GaB4As3PSb (P1)
functional: DFT (PBEsol)
Vickers hardness (empirical estimate): 14.72 GPa
longitudinal speed of sound in a polycrystal: 6.872 km/s
transverse speed of sound in a polycrystal: 4.297 km/s
elastic Debye temperature: 566.1 K

AlInGaAsP2 (C2221)
functional: DFT (PBEsol)
Vickers hardness (empirical estimate): 5.985 GPa
longitudinal speed of sound in a polycrystal: 5.460 km/s
transverse speed of sound in a polycrystal: 3.051 km/s
elastic Debye temperature: 357.4 K

InGaAl₄P₂Sb₄ (No. 8)
functional: GAM
Vickers hardness (empirical estimate): 5.024 GPa
longitudinal speed of sound in a polycrystal: 4.777 km/s
transverse speed of sound in a polycrystal: 2.834 km/s
elastic Debye temperature: 307.3 K

BSiGeP (Cc)
functional: DFT (PBEsol)
Vickers hardness (empirical estimate): 13.43 GPa
longitudinal speed of sound in a polycrystal: 7.915 km/s
transverse speed of sound in a polycrystal: 4.883 km/s
elastic Debye temperature: 638.3 K

Al₄N₃P (No. 215)
functional: PET-OMAD-S (machine-learned potential)
Vickers hardness (empirical estimate): 10.94 GPa
longitudinal speed of sound in a polycrystal: 9.254 km/s
transverse speed of sound in a polycrystal: 4.941 km/s
elastic Debye temperature: 705.2 K

β-GaN
functional: PET-OMAD-S (machine-learned potential)
Vickers hardness (empirical estimate): 15.10 GPa
longitudinal speed of sound in a polycrystal: 7.156 km/s
transverse speed of sound in a polycrystal: 4.047 km/s
elastic Debye temperature: 595.6 K
experiment: Knoop hardness = 1830 kgf/mm², or 17.95 GPa (zincblende); GaN (P63mc): transverse speed of sound = 4.44 km/s (from the single-crystal elastic constants), Debye temperature = 653 K (single crystal, from elastic constants, average of measured single-crystal elastic constants); GaN (wurtzite, P63mc): longitudinal speed of sound = 8 km/s

ordered Sn₀.₅Ge₀.₅Si₄C (No. 8)
functional: DFT (PBEsol)
Vickers hardness (empirical estimate): 6.236 GPa
longitudinal speed of sound in a polycrystal: 6.436 km/s
transverse speed of sound in a polycrystal: 3.455 km/s
elastic Debye temperature: 441.6 K

ordered In₀.₂₅Ga₀.₇₅Sb (No. 215)
functional: PET-OMat-S+D3(BJ) (machine-learned potential)
Vickers hardness (empirical estimate): 3.755 GPa
longitudinal speed of sound in a polycrystal: 3.794 km/s
transverse speed of sound in a polycrystal: 2.115 km/s
elastic Debye temperature: 224.9 K

ordered In₀.₂₅Al₀.₅Ga₀.₂₅Sb (No. 82)
functional: DFT (PBEsol)
Vickers hardness (empirical estimate): 4.102 GPa
longitudinal speed of sound in a polycrystal: 4.170 km/s
transverse speed of sound in a polycrystal: 2.336 km/s
elastic Debye temperature: 248.4 K

AlInGa₄P₂Sb₄ (No. 8)
functional: DFT (PBEsol)
Vickers hardness (empirical estimate): 4.464 GPa
longitudinal speed of sound in a polycrystal: 4.348 km/s
transverse speed of sound in a polycrystal: 2.425 km/s
elastic Debye temperature: 269.0 K

ordered In₀.₂Ga₀.₈Sb₀.₂P₀.₈ (No. 8)
functional: DFT (PBEsol)
Vickers hardness (empirical estimate): 6.444 GPa
longitudinal speed of sound in a polycrystal: 5.248 km/s
transverse speed of sound in a polycrystal: 3.015 km/s
elastic Debye temperature: 352.5 K

Al4Ga4P3As4Sb (Pm)
functional: DFT (PBEsol)
Vickers hardness (empirical estimate): 6.312 GPa
longitudinal speed of sound in a polycrystal: 5.559 km/s
transverse speed of sound in a polycrystal: 3.171 km/s
elastic Debye temperature: 371.6 K